Q: What does DFT (r2SCAN) give for Sr2SiSe4 (Ama2)?
A: The r2SCAN high-frequency relative permittivity is 5.09.

Task: estimate the DFT (r2SCAN) result for alpha-BaAlF5.
Answer: r2SCAN high-frequency relative permittivity 2.21

Q: What does DFT (r2SCAN) give for BaSn3S4 (Pm)?
A: The r2SCAN high-frequency relative permittivity is 9.74.

Task: estimate the DFT (r2SCAN) result for SrSn3O4 (P-62c).
Answer: r2SCAN high-frequency relative permittivity 5.77

Q: What does DFT (r2SCAN) give for BiAsSe3 (Pnma)?
A: The r2SCAN high-frequency relative permittivity is 14.81.

Task: estimate the DFT (r2SCAN) result for NaInO2 (R-3m).
Answer: r2SCAN high-frequency relative permittivity 3.58

Task: estimate the DFT (r2SCAN) result for wurtzite GaP (P63mc).
Answer: r2SCAN high-frequency relative permittivity 9.16
In experiments on GaP (F-43m), the electronic permittivity is 9.11.

Task: estimate the DFT (r2SCAN) result for SrSiN2 (P21/c).
Answer: r2SCAN high-frequency relative permittivity 4.43

Task: estimate the DFT (r2SCAN) result for CuPt-ordered GaAlAs2.
Answer: r2SCAN high-frequency relative permittivity 9.78

Q: What does DFT (r2SCAN) give for SrPbSe2 (P4/mmm)?
A: The r2SCAN high-frequency relative permittivity is 10.16.

Task: estimate the DFT (r2SCAN) result for LiCd2GaS4 (I-42m).
Answer: r2SCAN high-frequency relative permittivity 4.96

Q: What does DFT (r2SCAN) give for Ag2In2GeS6 (Cc)?
A: The r2SCAN high-frequency relative permittivity is 6.21.

Task: estimate the DFT (r2SCAN) result for Ag2AlBS4 (I-4).
Answer: r2SCAN high-frequency relative permittivity 6.06

Q: What does DFT (r2SCAN) give for SeOF2 (P21)?
A: The r2SCAN high-frequency relative permittivity is 3.03.

Task: estimate the DFT (r2SCAN) result for β-SiB3.
Answer: r2SCAN high-frequency relative permittivity 10.35

Q: What does DFT (r2SCAN) give for Ca2In2S5 (P-3m1)?
A: The r2SCAN high-frequency relative permittivity is 5.06.

Q: What does DFT (r2SCAN) give for BaAg2O2 (I41/amd)?
A: The r2SCAN high-frequency relative permittivity is 5.39.

Task: estimate the DFT (r2SCAN) result for CdZn3Te4 (P-43m).
Answer: r2SCAN high-frequency relative permittivity 7.78

Task: estimate the DFT (r2SCAN) result for chalcopyrite CdSnP2 (I-42d).
Answer: r2SCAN high-frequency relative permittivity 10.58
In the lab, it shows an electronic permittivity of 10 (chalcopyrite, 300 K, unpolarized, infrared).

Task: estimate the DFT (r2SCAN) result for Ca3SiO5 (I4/mcm).
Answer: r2SCAN high-frequency relative permittivity 3.34

Q: What does DFT (r2SCAN) give for LaTaN3 (P21/c)?
A: The r2SCAN high-frequency relative permittivity is 10.16.

Task: estimate the DFT (r2SCAN) result for chalcopyrite-type ZnSnSb2.
Answer: r2SCAN high-frequency relative permittivity 17.95

Q: What does DFT (r2SCAN) give for InTeS (P21/c)?
A: The r2SCAN high-frequency relative permittivity is 11.01.

Task: estimate the DFT (r2SCAN) result for BaTbAgS3 (C2/m).
Answer: r2SCAN high-frequency relative permittivity 6.04

Task: estimate the DFT (r2SCAN) result for CsAg2BiS3 (P21/c).
Answer: r2SCAN high-frequency relative permittivity 7.49

Task: estimate the DFT (r2SCAN) result for Sr3Ge2O7 (I4/mmm).
Answer: r2SCAN high-frequency relative permittivity 3.92

Task: estimate the DFT (r2SCAN) result for La(CN2)F (Cmcm).
Answer: r2SCAN high-frequency relative permittivity 4.04

Task: estimate the DFT (r2SCAN) result for K5P3O10 (C2/c).
Answer: r2SCAN high-frequency relative permittivity 2.21

Q: What does DFT (r2SCAN) give for AgZn2AlTe4 (I-42m)?
A: The r2SCAN high-frequency relative permittivity is 7.81.

Task: estimate the DFT (r2SCAN) result for Mg3(BO3)2 (Pnnm).
Answer: r2SCAN high-frequency relative permittivity 2.75

Q: What does DFT (r2SCAN) give for YV3O9 (C2221)?
A: The r2SCAN high-frequency relative permittivity is 3.84.

Task: estimate the DFT (r2SCAN) result for Lu2ZrO5 (Cmcm).
Answer: r2SCAN high-frequency relative permittivity 3.71